Simulation summary

Calculations on C2Cr4Ge3La2Si [I4mm] with HSE06 hybrid DFT (remark: doubtful: it includes the strain energy of another functional's geometry) yield a heat of formation of -0.24 eV/atom.
Calculations on a neutral Te-on-Sr antisite (next to 2 Ge, 3 I and 1 Te) in Sr4GeTeI2 [P2/m] (32-atom cell, from the pure elements) with PET-OMat-S (machine-learned potential) yield a ΔEf of 0.50 eV.
With vdW-DF2, we obtain for a neutral silicon-on-iron antisite defect (site 3 of 6) in CoFe14Si [Cmmm] (32 atoms/cell) a density of states within about 0.4 eV of the Fermi energy of 0.986 states/eV per atom, a spin polarisation of the electronic states near the Fermi level of 2.09 %, a M_tot per cell of 60.23 μB and a largest local magnetic moment (spin contribution) of 2.286 μB.
Calculations on hafnium incorporated on the zirconium sublattice in Ge2MoZr2 [P4/mbm] (substituted fraction x = 1/12) with r²SCAN+SOC (remark: doubtful: it includes the strain energy of another functional's geometry) yield a ΔE_sub of 0.21 eV.
Calculations on the AgAl3Ta2 (10-10) surface [P6_3/mmc] (13.4 Å thick film) with SOGGA (remark: doubtful: it includes the strain energy of another functional's geometry) yield a γ_surf of 2.32 J/m².
Calculations on the NaCl-type CeSb (001) surface (15.7 Å thick film) with GGA-PBEsol (remark: doubtful) yield a net spin moment of 0.25 Bohr magnetons per atom.
With r²SCAN+D3(BJ), we obtain for SSe5Sn2Ta [Cm] a calculated electronic band gap of 0.00 eV.
With MVS, we obtain for chlorine incorporated on the nitrogen sublattice (site 1 of 4) in N7Ti6Zr [I4/mmm] (14.3% Cl doping) a density of states within about 0.4 eV of the Fermi energy of 0.426 states/eV per atom.
Calculations on the GeMg2O4 (010) surface [Pbam] (13.5 Å thick film) with HSE06 hybrid DFT yield a mean nearest-neighbour distance of 1.914 angstrom, an extent of the slab's atomic coordinates along the surface normal of 12.35 angstrom and a shortest interatomic distance of 1.819 angstrom.
Calculations on AsC2GaMn4 [P-6m2] with PBEsol+DMFT yield a largest local d moment surviving at long times in the paramagnet of 1.323 μB, a maximum equal-time d-shell moment of 2.273 μB and a quasiparticle mass renormalization of 2.978.
With r²SCAN+rVV10, we obtain for a neutral vacancy on the bismuth sublattice (site 1 of 2) in AlBi2LaO6 [R3] (30-atom supercell, elemental reference states) a ΔEf of 5.03 eV.
With HSE06@PBE, we obtain for a sheet of Ga2SeS [P-3m1] (3 layers) a calculated electronic band gap of 2.46 eV.
With HSE06 hybrid DFT, we obtain for CoNiPd [P3m1] (remark: doubtful: the cell isn't fully relaxed) a heat of formation of -0.08 eV/atom.
With HSE06 hybrid DFT, we obtain for Ce4Cu4O4S3Te [I4mm] a largest local magnetic moment (spin contribution) of 0.963 μB.
Calculations on OPb4S7 [R3] with r2SCAN meta-GGA (remark: doubtful: the cell and its end members may not have kept one structure) yield a formation energy referenced to the Pa-3 phases of PbO2 and PbS2 of 112.4 meV/atom.
Calculations on the BiCsSr (100) surface [P4/nmm] (11.4 Å thick film) with HSE06 hybrid DFT yield a calculated min. direct gap of 1.208 eV.
With MS0, we obtain for the Cr4Mo (100) surface [I4/m] (9.7 Å thick film) a workfunction of 4.26 eV.
As measured, InSe (P63/mmc) has a band gap of 1.28 eV. With DD-RSH-CAM, we obtain for β-InSe a calculated maximum bandgap in the neighbourhood of the Fermi energy of 1.527 eV and a calculated electronic gap between occupied and empty levels of 1.527 eV.
Calculations on CsLiMoO4 [P63] with HSE06 hybrid DFT yield a volumetric mass density of 3.606 g/cm³, a mean nearest-neighbour distance of 1.976 angstrom, a lattice parameter a of 5.733 angstrom, a length of lattice vector c of 9.701 angstrom and an average distance from Cs to its 3 nearest neighbors of 3.099 angstrom.
Calculations on the (10-11) surface of corundum-type V2O3 [R-3c] (6.0 Å film) with HSE06 hybrid DFT (remark: doubtful: it includes the strain energy of another functional's geometry) yield a γ_surf of 1.80 J/m².
Calculations on Al2MoNbTi [P-1] with PET-OMAD-S (machine-learned potential) yield a heat of formation of -0.24 eV/atom.
Calculations on InPd2Pt [P4/mmm] with AM05 (remark: doubtful: it includes the strain energy of another functional's geometry) yield a heat of formation of -0.40 eV/atom.
With BEEF-vdW, we obtain for a neutral Pt vacancy (site 1 of 2) in Ba2Pt3 [C2/c] (30-atom cell) a density of states within about 0.4 eV of the Fermi energy of 0.370 states/eV per atom.
Calculations on the Au3Pd4Sn2 (100) surface [C2/m] (8.4 Å thick film) with r2SCAN meta-GGA yield a γ_surf of 1.18 J/m².
With MACE-MPA-0 (machine-learned potential), we obtain for Ag2SeTe2 [C2/m] (remark: without LO-TO splitting) a top zone-centre optical mode of 160 1/cm.
Calculations on MnP-type PdSi [Pnma] with HISS yield a density of states within about 0.4 eV of the Fermi energy of 0.213 states/eV per atom.
Calculations on the Cu4Pt5W (110) surface [P4/mmm] (5.9 Å thick film) with GGA-PBEsol yield a γ_surf of 2.37 J/m².
Calculations on the (11-20) surface of RbNaHg2Br6 [R-3] (14.2 Å film) with r2SCAN meta-GGA (remark: doubtful: the cells may differ in a second way, such as a distortion that only some of them made, so their differences needn't come from the stated change) yield a valence band maximum below the vacuum level of 7.11 eV.
Calculations on the AgAlLaY (110) surface [P4mm] (7.6 Å thick film) with DFT-LDA yield a workfunction of 3.39 eV.
Calculations on Y2Mn2Ga2B [C2/m] with TASK yield a density of states within about 0.4 eV of the Fermi energy of 0.553 states/eV per atom.
Calculations on the InMgPt (110) surface [I4mm] (14.7 Å thick film) with PET-OMat-S (machine-learned potential) yield a γ_surf of 0.64 J/m².
Calculations on the (001) surface of MnNi2 [I41/amd] (10.8 Å film) with r2SCAN meta-GGA yield a workfunction of 4.65 eV.